{"compound": "YKS2", "space_group": "R-3m", "method": "r²SCAN+SOC", "directionally averaged hole effective mass (harmonic mean) [m₀]": 0.623}
{"compound": "In4AsSb3", "space_group": "Amm2", "method": "r2SCAN", "mean atomic volume [Å^3/atom]": 33.5}
{"compound": "Ga6IrTeSe", "space_group": "P-6", "method": "r2SCAN", "mean atomic volume [Å^3/atom]": 20.2}
{"compound": "pyrite-type zinc peroxide", "system": "uniaxially strained by +3% along [110]", "method": "BLYP", "589 nm reflectivity [%]": 13.20, "n(589 nm)": 2.141, "imaginary refractive index (589 nm)": 0.000, "n(193 nm)": 2.155, "imaginary refractive index (193 nm)": 0.556}
{"compound": "VBiBa2N4", "space_group": "P4mm", "method": "LDA", "DOS near E_F (about ±0.2 eV) [states/eV per atom]": 0.159}
{"compound": "SnCo2Fe", "space_group": "P4/mmm", "system": "+0.8% equibiaxial strain in (001)", "method": "PBEsol", "DOS near E_F (about ±0.2 eV) [states/eV per atom]": 0.892, "avg. Fermi velocity v_F [10⁵ m/s]": 2.465, "spin polarisation in the vicinity of the Fermi level [%]": -55.05, "maximum spin magnetic moment on a single atom [μB]": 2.805, "strain-induced change in total energy [meV/atom]": 0.239, "⟨σ_∥⟩ (tension positive) [GPa]": 0.804}
{"compound": "AlCaNO", "space_group": "Pca21", "method": "PBEsol", "electron effective mass m* [m₀]": 0.36}
{"compound": "SnPbSrO4", "space_group": "Cmcm", "method": "MACE-MPA-0 (machine-learned potential)", "remark": "without LO-TO splitting", "highest Γ-point phonon frequency [cm-1]": 724}
{"compound": "Rb2PbHfSe4", "space_group": "P-1", "system": "P-1 order", "method": "PBEsol", "ΔH_f [eV/atom]": -1.14}
{"compound": "SeO2", "space_group": "Pmc21", "system": "-1% biaxial strain in the (010) plane", "method": "r²SCAN+D3(BJ)", "directionally averaged hole effective mass (harmonic mean) [m₀]": 2.404, "median optical excitation energy [eV]": 7.259, "strain-induced change in total energy [meV/atom]": 1.011, "⟨σ_∥⟩ (tension positive) [GPa]": -0.853}
{"compound": "γ-TeO2", "space_group": "P212121", "system": "-1% uniaxial strain along [001]", "method": "rVV10", "remark": "doubtful: it relaxed to a cell whose proportions differ from the given one's by over 8%", "directionally averaged hole effective mass (harmonic mean) [m₀]": 2.335, "strain-induced change in total energy [meV/atom]": 0.177, "tension-positive uniaxial stress [GPa]": -0.386}
{"compound": "Cu4Co3Ta3", "space_group": "P3m1", "method": "EAM (force field)", "mean atomic volume [Å^3/atom]": 13.3}
{"compound": "MoTa5", "space_group": "P-3m1", "method": "r2SCAN", "lattice parameter along the a axis [Å]": 4.639, "c lattice constant [Å]": 5.680, "ρ [g/cc]": 15.70, "avg. NN distance r_NN [Å]": 2.820}
{"compound": "PdAs2F12", "space_group": "P-1", "method": "r²SCAN+rVV10", "mean atomic volume [Å^3/atom]": 12.5}
{"compound": "CuPt6Zr", "space_group": "P4/mmm", "system": "8 GPa", "method": "r2SCAN", "volumetric strain [%]": -3.030}
{"compound": "ZrAl2PbO6", "space_group": "R32", "method": "GW (G₀W₀@PBE)", "calculated band-gap energy [eV]": 3.76}
{"compound": "C5H5Br5", "space_group": "P21/c", "system": "2 GPa", "method": "HSE06+D3(BJ)", "calculated lowest direct band-gap energy E_dir [eV]": 4.819}
{"compound": "Fe3Ge", "space_group": "Pm-3m", "method": "r2SCAN", "remark": "doubtful", "mean atomic volume [Å^3/atom]": 12.4, "expt.": "Fe3Ge (P63/mmc): volume = 12.21 Å³/atom (diffraction)"}
{"compound": "Al3Co", "space_group": "P63/mmc", "system": "uniaxially strained by +0.75% along [0001]", "method": "MEAM (force field)", "strain-induced change in total energy [meV/atom]": 0.437, "tension-positive uniaxial stress [GPa]": 1.312}
{"compound": "Ga6As5Sb", "space_group": "P3m1", "system": "lattice parameters set to Al6As5Sb values", "method": "r2SCAN", "remark": "doubtful: the gap is so narrow that the bands may be crossed or inverted", "calculated band-gap energy [eV]": 0.02}
{"compound": "Co2Mg2Si3", "space_group": "C2/m", "method": "PBEsol", "DOS near E_F (about ±0.2 eV) [states/eV per atom]": 0.316}
{"compound": "Bi2Sr5OTe", "space_group": "P4/mmm", "method": "PBEsol", "mean atomic volume [Å^3/atom]": 32.4}
{"compound": "InAl5As4Bi2", "space_group": "P3m1", "system": "on the lattice of InAl5As4Sb2", "method": "PBEsol", "arithmetic mean of the Voigt and Reuss shear moduli [GPa]": 20.36, "E_VRH [GPa]": 55.11, "elastic stiffness constant C11 [GPa]": 92.70, "elastic stiffness constant C12 [GPa]": 50.45, "elastic stiffness constant C13 [GPa]": 40.98, "elastic stiffness constant C33 [GPa]": 116.1}
{"compound": "SnNi5", "space_group": "R32", "system": "(10-10)-layered antiferromagnetic order", "method": "PBEsol", "ρ [g/cc]": 9.702, "avg. NN distance r_NN [Å]": 2.507}
{"compound": "Mo3VS2Se6", "space_group": "Pm", "system": "+1.2% biaxial strain in the (001) plane", "method": "PBEsol+DMFT", "largest long-lived d-shell local moment in the paramagnetic state [μB]": 0.376, "largest instantaneous d-electron local moment [μB]": 1.845, "effective mass enhancement": 1.283}
{"compound": "CuSiO3", "space_group": "R3c", "method": "PBEsol", "ρ [g/cc]": 5.501, "avg. NN distance r_NN [Å]": 1.815, "lattice parameter along the a axis [Å]": 4.832, "c lattice constant [Å]": 12.51, "avg. NN distance at the Cu site (3 neighbors) [Å]": 1.989}
{"compound": "In8PdCe2", "space_group": "P4/mmm", "method": "PET-OMat-S (machine-learned potential)", "mean atomic volume [Å^3/atom]": 25.1}
{"compound": "Pt3TiHf4", "space_group": "Cmmm", "method": "GAM", "DOS near E_F (about ±0.2 eV) [states/eV per atom]": 1.347}
{"compound": "ZnNiPt2", "space_group": "Pmmm", "system": "(001)-layered antiferromagnetic order", "method": "r2SCAN", "net magnetic moment μ [μB/atom]": 0.00}
{"compound": "W3NbS4Se4", "space_group": "P-6m2", "system": "-3% equibiaxial strain in (0001)", "method": "HSE06+D3(BJ)", "calculated band-gap energy [eV]": 0.00}
{"compound": "Zn2CdMgS4", "space_group": "I-42m", "system": "+2.25% equibiaxial strain in (001)", "method": "HSE06", "mean atomic volume [Å^3/atom]": 22.3}
{"compound": "C7H6BrN3O4S2", "space_group": "P1", "method": "LDA", "remark": "doubtful", "directionally averaged hole effective mass (harmonic mean) [m₀]": 4.992}